Simulation summary

Q: What does r2SCAN+rVV10 give for Cs2AgYBr4Cl2 [I4/mmm]?
A: The density is 4.27 g/cm³ and the cohesive energy is 3.71 eV/atom.

Task: estimate the HSE06 hybrid DFT result for MgPH [P21/m].
Answer: volume 17.4 Å³/atom

Q: What does r2SCAN meta-GGA give for hexagonal BaGeSi3O9 [#188]?
A: The density is 4.03 g/cm³, the energy above competing phases is -17 meV/atom and the cohesive energy is 6.12 eV/atom.

Task: estimate the r2SCAN+rVV10 result for BeGeAs2 [I-42d].
Answer: computed least direct gap 1.32 eV

Q: What does HSE06 hybrid DFT give for triclinic LiGeSeS [#2]?
A: The formation energy is -0.74 eV/atom.

Task: estimate the r2SCAN+rVV10 result for triclinic La31YCTe23(100) [#1].
Answer: surface energy 0.97 J/m2

Q: What does the study of adsorption in HSE06+D4 (starting from r2SCAN+rVV10's structures) give for rhombohedral KBe6IBr12(4-3-11) [#148]?
A: The adsorption energy of CO by HSE06+D4 is -0.83 eV.

Task: estimate the r2SCAN meta-GGA result for KVF6 [R-3m].
Answer: magnetic moment 0.00 μB/atom

Task: estimate the r2SCAN meta-GGA result for the (001) surface of BaTbCuSeS2 [Pnma].
Answer: surface energy 0.63 J/m2

Task: estimate the HSE06 hybrid DFT result for InAlS2 [I4/mcm].
Answer: computed least direct gap 0.71 eV, density 3.64 g/cm³ and energy above competing phases 71 meV/atom

Q: What does r2SCAN meta-GGA give for WMoB2 [I41md]?
A: The bulk modulus is 344 GPa.

Q: What does r2SCAN meta-GGA give for tetragonal Ir2AgP2Cl [#129]?
A: The volume is 19.9 Å³/atom.

Q: What does GGA-PBEsol give for Sc4ZrN5 [I4/mmm]?
A: The volume is 11.3 Å³/atom.

Q: What does r2SCAN meta-GGA give for hexagonal Ti3WC4 [#194]?
A: The density is 7.69 g/cm³, the energy above competing phases is 14 meV/atom, the cohesive energy is 7.35 eV/atom and the states at Fermi level is 0.11 per eV per atom.

Task: estimate the r2SCAN meta-GGA result for cubic Ti3Os2SnO(331) [#227].
Answer: surface energy 1.80 J/m2

Q: What does r2SCAN meta-GGA give for rhombohedral Zr2Nb2C3As [#166]?
A: The formation energy is -0.88 eV/atom.

Task: estimate the r2SCAN meta-GGA result for trigonal LiTi3O4 [#162] (remark: the magnetic order is undecided).
Answer: largest atomic moment 0.38 μB, magnetisation 0.28 T, size of the spin polarisation at Fermi level 100 % and lead of parallel spins over the best other order 0.0 meV per magnetic atom

Task: estimate the HSE06 hybrid DFT result for orthorhombic CaSnSe2 [#63].
Answer: computed least direct gap 0.62 eV and computed band gap with spin-orbit coupling 0.58 eV

Q: What does r2SCAN+rVV10 (on a learned potential's structures, which DFT didn't relax again where its forces were small, with any size correction from that potential's own relaxations) give for orthorhombic KPbCl3 [#62] (ion: Cl, by: vacancy, directions: 3)?
A: The migration barrier for Cl by vacancies in all three directions is 0.28 eV.

Task: estimate the r2SCAN+rVV10 result for monoclinic ZrW2O8 [#11].
Answer: volume 12.5 Å³/atom
Experiment gives ZrW2O8 (P213) a volume of 17.44 Å³/atom (diffraction).

Task: estimate the r2SCAN meta-GGA result for hexagonal RbHf3N4 [#187] (remark: the magnetic order is undecided).
Answer: magnetic moment 0.10 μB/atom

Q: What does r2SCAN meta-GGA give for trigonal ScAl9N10 [#156]?
A: The formation energy is -1.63 eV/atom.

Q: What does a learned potential, on slabs that it relaxed and DFT didn't give for NaSc6N2 [P-3m1]?
A: The mean surface energy of the equilibrium shape, from slabs that a learned potential relaxed and DFT didn't is 0.95 J/m², the share of the equilibrium shape on its main form of face, from slabs that a learned potential relaxed and DFT didn't is 49 %, the flatness of the equilibrium shape, from slabs that a learned potential relaxed and DFT didn't is 2.14, the elongation of the equilibrium shape, from slabs that a learned potential relaxed and DFT didn't is 1 and the sphericity of the equilibrium shape, from slabs that a learned potential relaxed and DFT didn't is 0.82.

Q: What does HSE06 hybrid DFT give for rhombohedral In2O3 [#166]?
A: The computed band gap is 2.42 eV.
Measurements on In2O3 (Ia-3) find a band gap of 2.62 eV (single crystal, indirect forbidden transition, optical absorption).